Simulation summary

DFT-LDA predicts that Si1 Ti1 in Cmmm (+1.5% biaxial strain in the (001) plane) has a lowest optical phonon at the zone centre (negative if imaginary) of 128.3 cm⁻¹.
In experiments on V (Im-3m), the volume is 13.78 Å³/atom (diffraction). DFT (PBE) gives V in Im-3m a volume of 13.5 Å³/atom.
As measured, unstrained Al2 S3 (α, P61) has a band gap of 4.1 eV (300 K). HSE03 gives Al2 S3 in R-3 (on the lattice of Cr2S3) a theoretical smallest direct gap of 3.131 eV.
r2SCAN meta-GGA predicts that Al3P2As in I-4m2 has a shear modulus (Hill average) of 49.81 GPa, a Young's modulus (Hill average) of 125.3 GPa, an elastic constant C11 of 162.5 GPa, an elastic constant C12 of 32.88 GPa and an elastic constant C13 of 63.50 GPa.
MACE-MPA-0 (machine-learned potential) predicts that Ge1 Ni1 Ru1 Si1 in Pmn21 has a formation energy of -0.44 eV/atom.
DFT (PBEsol) gives Se5 Ta1 V1 in Pm a lowest optical phonon at the zone centre (negative if imaginary) of 24.74 cm⁻¹.
Measurements on MnSi (P213) find a saturation moment per atom of 0.2 μB (below Curie temperature). DFT (PBEsol) predicts that B20 MnSi has a net magnetic moment of 0.45 μB/atom.
r2SCAN meta-GGA gives Au1 Co1 Cu1 in P3m1 (remark: doubtful: it includes the strain energy of another functional's geometry) a formation energy of 0.21 eV/atom.
HSE06@PBE gives a sheet of BiSbGa2Te6 (+1.5% biaxial strain in its plane) (remark: doubtful) an ionization energy of 5.32 eV.
DFT (PBE) predicts that AlGa3Sb4 in P-43m has a lattice constant a of 6.220 Å, a density of 4.990 g/cm³ and a mean distance to the nearest neighbour of 2.693 Å.
DFT (PBEsol) predicts that Pb2CoHgO4 in P4/mmm has a density of states within about 0.2 eV of the Fermi level of 0.500 states/eV per atom, a spin polarisation near the Fermi level of -50.66 % and a largest spin moment on one atom of 1.323 μB.
HSE06 hybrid DFT gives Nb2 O8 V1 W1 in C2/m (remark: not the ground state) a net magnetic moment of 0.29 μB/atom.
DFT (PBEsol) predicts that Ga1 In2 N4 Y1 in Pm has a mean electron effective mass of 0.12 m_e.
Measurements on Ba2 Ca1 O6 W1 (I4/m) find a band gap of 3.6 eV (powder, diffuse reflectance). HSE06@PBE predicts that Ba2 Ca1 O6 W1 in I4/m has a theoretical band gap of 4.73 eV.
DFT (PBE) gives Ge3 Si1 in P3m1 (-1% uniaxial strain along [0001]) (remark: without LO-TO splitting) a highest zone-center phonon frequency of 388 cm-1.
In experiments on ZrN (Fm-3m), the density is 7.3 g/cm³ (rocksalt, X-ray density) and a = 4.567 Å (NaCl type). DFT (PBEsol) gives B1 ZrN a density of 7.450 g/cm³ and a lattice constant a of 4.544 Å.
DFT (PBEsol) gives Co3 Fe1 Ge1 Ni3 in P4mm (-3.6% uniaxial strain along [100], other dimensions held) a density of states within about 0.2 eV of the Fermi level of 0.935 states/eV per atom, a spin polarisation near the Fermi level of -27.03 %, a largest spin moment on one atom of 2.403 μB, an energy relative to the unstrained cell of 12.84 meV/atom and a uniaxial stress, positive in tension of -11.17 GPa.
PBE+D3(BJ) gives Mo1 S2 Se2 W1 in P-6m2 (-4.5% biaxial strain in the (0001) plane, other dimensions held) a mean distance to the nearest neighbour of 2.441 Å, a shortest distance from S to its first shell of neighbours of 2.390 Å and a longest distance from S to its first shell of neighbours of 2.390 Å.
DFT (PBE) predicts that F4 Li1 Sc1 in R-3m (at 7.5 GPa) has a theoretical band gap of 5.96 eV.
MACE-MPA-0 (machine-learned potential) predicts that H1 O2 Y1 in Pmn21 has a volume of 11.8 Å³/atom.
r2SCAN meta-GGA gives Au1 Ge2 Hg2 Pt1 in R-3m a density of states within about 0.2 eV of the Fermi level of 0.409 states/eV per atom.
HSE06 hybrid DFT predicts that Ge1 Hf1 O4 in P-4m2 has a theoretical band gap of 2.62 eV.
As measured, Li2Te (Fm-3m) at ambient pressure has a volume of 22.93 Å³/atom (diffraction). r2SCAN+D3(BJ) gives antifluorite Li2Te (at 1.5 GPa) a volume of 21.4 Å³/atom.
PET-OMat-S (machine-learned potential) gives Pt1 Si1 in P63/mmc an energy relative to the Pnma structure of 80.05 meV/atom.
DFT (PBEsol) gives a two-dimensional structure of In4 S2 Se1 Te1 a mean electron effective mass of 0.20 m_e.
DFT (PBE) predicts that Br1 Cs1 I2 Sn1 in Imma (Imma order) has a formation energy of -1.19 eV/atom.
PET-OMAD-S (machine-learned potential) predicts that TaNb in R-3m has a lowest optical phonon at the zone centre (negative if imaginary) of -63.32 cm⁻¹.
rSCAN predicts that fcc Ti has a density of states within about 0.2 eV of the Fermi level of 1.573 states/eV per atom and a mean Fermi velocity of 3.535 10⁵ m/s.
PET-OMAD-S (machine-learned potential) predicts that C1 Li1 in Immm (-2.25% biaxial strain in the (100) plane) has an energy relative to the unstrained cell of 5.513 meV/atom and a mean in-plane stress, positive in tension of -3.564 GPa.
EAM (force field) predicts that Co in Fm-3m (+1.2% biaxial strain in the (001) plane) has an energy relative to the unstrained cell of 2.374 meV/atom and a mean in-plane stress, positive in tension of 2.696 GPa.
GW (G₀W₀@PBE) gives Ge2 Sc2 Te5 in P-3m1 a theoretical band gap of 1.13 eV.
PBE+D3(BJ) gives Ga2SeS in P-6m2 (-0.8% uniaxial strain along [1-100]) a theoretical smallest direct gap of 1.063 eV.